DFT results

SnSi7C8 in P3m1 | GFN1-xTB (tight binding) | volume per atom: 11.5 Å3/atom
Ta2W3CN4 in P-6m2, -2% biaxial strain in the (11-20) plane | DFT-r2SCAN | volume per atom: 10.3 Å3/atom
zinc-blende SnGe | DFT-r2SCAN | volume per atom: 28.8 Å3/atom
arsenic pentoxide in Fdd2, biaxial ε$_∥$ = +1.2%, (100) plane | DFT (LDA) | volume per atom: 14.2 Å3/atom [expt.: unstrained As2O5 (P212121): volume 12.07 Å³/atom (diffraction)]
YSc$_6$N$_7$ in R$\bar{3}$m, biaxial ε$_∥$ = -1.5%, (0001) plane | PET-OMat-S (machine-learned potential) | volume per atom: 11.7 Å3/atom
Cu2CdSnTe2S2 in Fmm2 | AM05 | volume per atom: 25.1 Å3/atom
TiTa in P3m1, at 1.5 GPa | DFT-PBEsol | volume per atom: 17.3 Å3/atom
Nb$_3$Mo$_5$N$_8$ in Cm, under uniaxial strain of +0.8% in the [100] direction | DFT-PBE | volume per atom: 10.4 Å3/atom